DFT results

compound; symmetry; case; functional; remark; average volume per atom [A^3/atom]; experimental value
CsOsF6 (caesium hexafluoroosmate(V)); R-3; +1.5% uniaxial strain along [1-100]; r²SCAN+D3(BJ)-ATM; -; 17.6; -
Au4Al; I4/m; -; EAM (force field); doubtful: it relaxed to a cell whose proportions differ from the given one's by over 8%; 17.4; Au4Al (P213): volume 16.59 Å³/atom (diffraction)
InZnTlI2Br4; C2; -; GGA-PBEsol; -; 34.1; -
VMg2As3; Cmc2_1; -; r²SCAN; -; 25.0; -
GeF4 (germanium(IV) fluoride); I-43m; -; LDA; -; 13.5; volume 16.50 Å³/atom (diffraction)
Si2CGe; P3m1; +2.4% biaxial strain in the (0001) plane; vdW-DF3-opt1; -; 15.8; -
Mg2PSb3; Cmc2_1; -; HSE; -; 31.0; -
CuPd2Sn; Fm-3m; -; LDA; -; 14.7; -